Simulation summary

Formula  Symmetry  System  observed  Functional  Remark  Result
Cd2Cl6Zn  #12  (010) in-plane biaxial strain of -0.8%  -  PET-MAD-S 1.6+D3(BJ) (machine-learned potential)  -  energy relative to the unstrained cell 0.477 meV/atom; mean in-plane stress, positive in tension -0.412 GPa
CoGaW2  #225  in the unit cell of Fe2CoGa  -  GGA-PBE  -  spin polarisation near the Fermi level -50.13 %
In3AsSb2  I4/mmm  -4.5% biaxial strain in the (001) plane, other dimensions held  -  DFT-LDA  doubtful: the k-mesh, or the interpolation on it, may be too coarse  density of states within about 0.2 eV of the Fermi level 0.537 states/eV per atom
CN5V7W  #38  -  -  r2SCAN meta-GGA  -  volume 10 Å³ per atom
ordered Si0.5Ge0.25Sn0.25  #156  external pressure of 2 GPa  -  GGA-PBE  -  volume 24 Å³ per atom
Ir2Pd  I4/mmm  -  -  DFT-LDA  -  density of states within about 0.2 eV of the Fermi level 1.253 states/eV per atom; mean Fermi velocity 4.173 10⁵ m/s
ordered Ta0.25Nb0.75C  #12  -  -  GGA-PBE  -  energy of formation -0.6 eV per atom
C3PbSi3Sn  #156  -  -  SCAN  -  calculated band gap 0.0 eV
LaMgMoO6Tl  #216  -  -  HSE06@PBE  -  calculated band gap 2.2 eV
Br3Cs2I3Sn2  #47  (001) in-plane biaxial strain of -1.5%  -  GGA-PBE  doubtful  energy relative to the unstrained cell 3.151 meV/atom
AlAsBN  #187  -  -  DFT-LDA  -  volume 15 Å³ per atom
Al10Co2Cu2Ir  #99  -  -  GGA-PBEsol  -  density of states within about 0.4 eV of the Fermi level 0.449 states/eV per atom
half-Heusler MgCuBi  F-43m  -  -  GGA-PBEsol  -  volume 21 Å³ per atom
O4VW  #119  -  -  vdW-DF-C09  -  energy of formation -2.4 eV per atom
CdO6Sn5  #6  -  -  DFT-LDA  -  hole mass (harmonic mean over directions) 1.230 m_e
NiBN2  P-6m2  -  -  r2SCAN meta-GGA  doubtful: it includes the strain energy of another functional's geometry  energy of formation 0.3 eV per atom
MoReS3Se  P3m1  -  -  DFT-LDA  -  net moment 0.0 μB per atom
Sr3Nb2TiO9  P-3m1  -  -  MACE-MPA-0 (machine-learned potential)  -  volume 13 Å³ per atom
KNbO3  Pm-3m  -2.25% biaxial strain in the (110) plane, other dimensions held  -  SevenNet-0+D3(BJ) (machine-learned potential)  -  energy relative to the unstrained cell 18.52 meV/atom; mean in-plane stress, positive in tension -10.65 GPa
N2NaTa  #166  in the unit cell of CuTaN2  -  GGA-PBEsol  -  calculated band gap 1.5 eV
CoMn2Ni  #47  +2% (001) biaxial strain, out-of-plane dimension fixed  -  DFT-LDA  -  calculated band gap 0.0 eV
Co2FeNi  #123  -  -  EAM (force field)  -  lowest optical phonon at the zone centre (negative if imaginary) 202.1 cm⁻¹
W2S3Se  P-3m1  -  -  GFN1-xTB (tight binding)  -  calculated smallest direct gap 1.909 eV
Pd3PtNiSi5  P4mm  on the lattice of Co3PtNiSi5  -  GGA-PBEsol  -  density of states within about 0.2 eV of the Fermi level 0.289 states/eV per atom
corundum-type Ga2O3  -  +1.2% [0001] uniaxial strain  unstrained Ga2O3 (alpha, R-3c): density 6.44 g/cm³; unstrained Ga2O3 (corundum, R-3c): a = 4.982, c = 13.439 Å  GGA-PBE  -  lattice constant a 5.053 Å; lattice constant c 13.81 Å; density 6.118 g/cm³; mean distance to the nearest neighbour 1.957 Å; shortest distance from Ga to its first shell of neighbours 1.957 Å; longest distance from Ga to its first shell of neighbours 2.113 Å
B4Fe3Mn  #6  -  -  DFT-LDA  -  net moment 0.6 μB per atom
beta-tridymite O2Si  -  uniaxially strained by +1.6% along [0001], zero transverse strain  -  GGA-PBEsol  -  energy relative to the unstrained cell 3.200 meV/atom; uniaxial stress, positive in tension 4.026 GPa
YCuSe2  P21/c  -3% biaxial strain in the (100) plane  -  GGA-PBEsol  -  volume 20 Å³ per atom
AuCu9Ga2  #156  +1.6% (0001) biaxial strain, out-of-plane dimension fixed  -  PET-OMAD-S (machine-learned potential)  -  energy relative to the unstrained cell 6.112 meV/atom; mean in-plane stress, positive in tension 4.570 GPa
SnWS2Se2  P2/m  at 1 GPa  -  r2SCAN+rVV10  -  calculated band gap 0.0 eV
ordered Hf0.25Ti0.75O2  #8  -  -  LAK  doubtful  mean electron mass 2.53 electron masses
alpha-GaO4P  #152  (0001) in-plane biaxial strain of +1%  unstrained GaO4P (P3121): volume 12.60 Å³/atom (173 K, diffraction)  CHGNet 0.3.0 (machine-learned potential)  -  volume 14 Å³ per atom